Task: estimate the r2SCAN+rVV10 result for Ca3GeS (Cmcm).
Answer: bulk modulus 45 GPa

Q: What does r2SCAN meta-GGA give for Cu7MnFe10O24 (C2/m)?
A: The bulk modulus is 176 GPa.

Q: What does r2SCAN meta-GGA give for Mn2Fe2Co (R-3m)?
A: The bulk modulus is 135 GPa.

Task: estimate the r2SCAN+U result for CaCu5O6 (P42/mmc).
Answer: bulk modulus 157 GPa

Task: estimate the r2SCAN meta-GGA result for BeGeN2 (I-42d).
Answer: bulk modulus 209 GPa

Task: estimate the r2SCAN meta-GGA result for ScBN2 (I-42d).
Answer: bulk modulus 236 GPa

Q: What does r2SCAN meta-GGA give for V2NiH6 (P2_1/m)?
A: The bulk modulus is 105 GPa.

Task: estimate the r2SCAN+rVV10 result for Mg3(PO4)2·8H2O (C2/c).
Answer: bulk modulus 54 GPa

Task: estimate the DFT (PBEsol) result for Na2LaSe (P4/nmm).
Answer: bulk modulus 21 GPa

Q: What does r2SCAN meta-GGA give for WMn (Pm-3m)?
A: The bulk modulus is 205 GPa.

Task: estimate the r2SCAN meta-GGA result for Cu5Ti5Ta4NbO25 (C2/m).
Answer: bulk modulus 105 GPa

Q: What does r2SCAN meta-GGA give for NiPd3Si4 (P2_1/m)?
A: The bulk modulus is 167 GPa.

Q: What does r2SCAN+rVV10 give for LiAl(SO3)2·10H2O (P1)?
A: The bulk modulus is 34 GPa.

Q: What does r2SCAN meta-GGA give for AgAlO2 (silver aluminate) (I-42d)?
A: The bulk modulus is 125 GPa.

Q: What does r2SCAN meta-GGA give for Na3HgBiO (Cmcm)?
A: The bulk modulus is 30 GPa.

Q: What does r2SCAN meta-GGA give for D019 Co3Pt?
A: The bulk modulus is 229 GPa.

Q: What does r2SCAN+U give for RbAgFeF6 (I-4m2)?
A: The bulk modulus is 61 GPa.

Q: What does r2SCAN+U give for Cu2WO5 (C2/m)?
A: The bulk modulus is 65 GPa.

Q: What does r2SCAN meta-GGA give for FeInReO6 (P-421m)?
A: The bulk modulus is 198 GPa.

Task: estimate the r2SCAN+rVV10 result for SrPb3YbSnTe6 (P3m1).
Answer: bulk modulus 44 GPa

Q: What does r2SCAN+U give for CuCoO2 (P4_2/mmc)?
A: The bulk modulus is 150 GPa.

Q: What does r2SCAN+rVV10 give for KMoAsS (R3m)?
A: The bulk modulus is 77 GPa.

Q: What does r2SCAN meta-GGA give for alpha-BaCu2S2?
A: The bulk modulus is 73 GPa.

Q: What does r2SCAN meta-GGA give for ScF3 (scandium fluoride) (P6_322)?
A: The bulk modulus is 25 GPa.
Experimentally, ScF3 (Pm-3m) has a bulk modulus of 60 GPa (powder, high-pressure diffraction in silicone oil).